Calculated properties

Compound & Space group & Case & Functional & Remark & Result & measured \\
\hline
K5Na3Ta3Nb5O24 & P1 & - & r2SCAN meta-GGA & - & formation energy -2.81 eV atom⁻¹ & - \\
(11-20)-oriented MoAlGe surface & No. 153 & - & r2SCAN meta-GGA & - & γ_surf 2.01 J m⁻² & - \\
Sr2AlO3Br & P4/nmm & - & HSE06 hybrid DFT & - & computed smallest valence-to-conduction band separation at the same k-point 5.77 eV & - \\
CeMnGe & P4/nmm & - & r2SCAN meta-GGA & - & highest magnetic moment on any atom 3.80 Bohr magnetons; magnetic polarization J 0.00 T; Fermi-level spin polarization magnitude 0.00 %; magnetic energy difference ΔE = E_other − EFM (lowest-energy other order) -126 meV per magnetic atom & ordered moment = 3.15 μB (for Mn, 2 K, neutron powder diffraction) \\
Ag2Ga2Se3S & No. 5 & - & r²SCANh & - & average volume per atom 23.9 Å^3/atom & - \\
Ni3Sn-type LaAl3 & P63/mmc & - & r2SCAN meta-GGA & - & formation energy E_f of the most favorable swap defect between two different elements 3.78 eV & - \\
LaPdGa6 & P4/mmm & (001) surface & RPBE & - & E_ads(C) from RPBE 2.91 eV & - \\
Mn3Ga9Si & P63/mmc & - & r2SCAN meta-GGA & - & average volume per atom 15.1 Å^3/atom & - \\
Rb2Ag2HfS4 & No. 21 & neutral S-site vacancy & r²SCAN+rVV10 & - & vacancy-induced change in total magnetic moment 0.00 Bohr magnetons & - \\
Li2HfO3 & No. 15 & - & r²SCAN+rVV10 & - & computed Eg 4.89 eV & - \\
delta-GaSe & P63mc & Zn on Ga's site & the study of a defect (r²SCAN+rVV10, against HSE06's band edges) & - & formation energy of the dopant with the Fermi level at midgap 0.30 eV & - \\
Sb3AsTe3 & No. 166 & - & r²SCAN+rVV10 & - & average volume per atom 30.6 Å^3/atom & - \\
Na3LaO3 & No. 221 & - & HSE06 hybrid DFT & - & computed smallest valence-to-conduction band separation at the same k-point 2.32 eV & - \\
(010)-oriented NdMn4Si2 surface & No. 65 & - & r2SCAN meta-GGA & - & γ_surf 1.62 J m⁻² & - \\
Sm3NiSi2 & No. 62 & - & r2SCAN meta-GGA & 4f levels left out & computed Eg 0.00 eV & - \\
Co5Te4O11Cl4 & P-1 & - & r²SCAN+U+rVV10 & - & interlayer slip barrier per unit area 5.10 meV/Å^2 & - \\
Nb3W & No. 225 & - & r2SCAN meta-GGA & - & G 37 GPa; elastic modulus (E) 105 GPa & - \\
CaTe2O5 & P21/c & - & r²SCAN+rVV10 & - & average volume per atom 16.5 Å^3/atom & volume = 16.87 Å³/atom (293 K, diffraction) \\
Mn2Fe3Al3 & Immm & (114) surface & r2SCAN meta-GGA & - & work function 4.63 eV & - \\
V2RuN & No. 194 & neutral N-site vacancy, N-rich & r2SCAN meta-GGA & - & E_f 3.08 eV & - \\
ZrTi2Ge & P42/n & - & r²SCAN+rVV10 & - & highest magnetic moment on any atom 0.77 Bohr magnetons; magnetic polarization J 0.00 T; Fermi-level spin polarization magnitude 0.00 %; magnetic energy difference ΔE = E_other − EFM (lowest-energy other order) -42 meV per magnetic atom & - \\
(011)-oriented CsDyBeTe3 surface & No. 63 & - & r2SCAN meta-GGA & - & γ_surf 0.29 J m⁻² & - \\
Sr16Ru15O48 & No. 2 & - & r2SCAN meta-GGA & - & G 78 GPa; elastic modulus (E) 203 GPa & - \\
Ni6ZnGa8 & R-3 & - & r2SCAN meta-GGA & - & formation energy E_f of the most favorable swap defect between two different elements 0.02 eV & - \\